## TiWO₄ (I4̄m2)
GGA-PBE results
lattice constant a: 3.936 Å
c-axis lattice parameter: 8.717 Å
volumetric mass density: 7.272 g/cm³
average nearest-neighbour interatomic distance: 1.970 Å
shortest W nearest-neighbour distance: 1.969 Å
maximum first-shell bond length around tungsten: 2.061 Å

## NiP₂GeSe₆ (C2)
rev-vdW-DF2 results
mean bond length between the Ge site and its 6 nearest neighbours: 2.834 Å

## Ge₂Si (C2/m), (001) plane strained biaxially by -0.5%
GGA-PBEsol results
strain-induced change in total energy: 0.572 meV/atom
average in-plane stress (σxx + σyy)/2 (tensile > 0): -0.809 GPa

## Ta (Im3̄m)
GGA-PBEsol results
lattice constant a: 3.283 Å
volumetric mass density: 16.98 g/cm³
average nearest-neighbour interatomic distance: 2.843 Å
shortest Ta nearest-neighbour distance: 2.843 Å
maximum first-shell bond length around tantalum: 2.843 Å
measured: a = 3.303 Å (293 K, X-ray diffraction), density 16.6 g/cm³ (bulk)

## MoCrC₂ (R3̄m)
GGA-PBE results
density of states within about 0.2 eV of the Fermi energy: 0.511 states/eV per atom
average electron speed at the Fermi level: 3.668 10⁵ m/s
spin polarisation near the Fermi level: 30.25 %
largest on-site spin moment: 1.767 Bohr magnetons

## gamma''-FeN, [110] axis strained by +1.6%, remaining dimensions unchanged
GGA-PBEsol results
density of states within about 0.2 eV of the Fermi energy: 0.657 states/eV per atom
average electron speed at the Fermi level: 3.645 10⁵ m/s
strain-induced change in total energy: 3.113 meV/atom
uniaxial stress σ (positive in tension): 6.689 GPa

## NaCuO (I4/mmm), -1.5% biaxial strain in the (100) plane
GGA-PBE results
computed direct gap Eg,dir: 1.362 eV

## GaInSc₂O₆ (R32), R32 configuration, 100% heteroatomic pairs
DFT-LDA results
remark: doubtful: it includes the strain energy of another functional's geometry
formation energy per atom: -2.89 eV per atom

## SnZn₂GeO₆ (R3), +2% strain applied along the [0001] axis
mBJ results
computed bandgap: 3.83 eV

## CsCl-type RuHf
r²SCAN results
lattice constant a: 3.225 Å
volumetric mass density: 13.84 g/cm³
average nearest-neighbour interatomic distance: 2.793 Å
measured: a = 3.233 Å (diffraction)

## cubic MnZrF6 (Fm-3m)
GGA-PBE results
volumetric mass density: 3.014 g/cm³
average nearest-neighbour interatomic distance: 2.040 Å
lattice constant a: 8.308 Å
mean bond length between the Mn site and its 6 nearest neighbours: 2.126 Å
measured: density 3.177 g/cm³ (cubic, ordered ReO3 type, X-ray density), a = 8.162 Å (ordered ReO3 type, cubic, 298 K)

## Ga₃SbB₂N₆ (P3m1)
vdW-DF-C09 results
remark: doubtful: it includes the strain energy of another functional's geometry
formation energy per atom: -0.04 eV per atom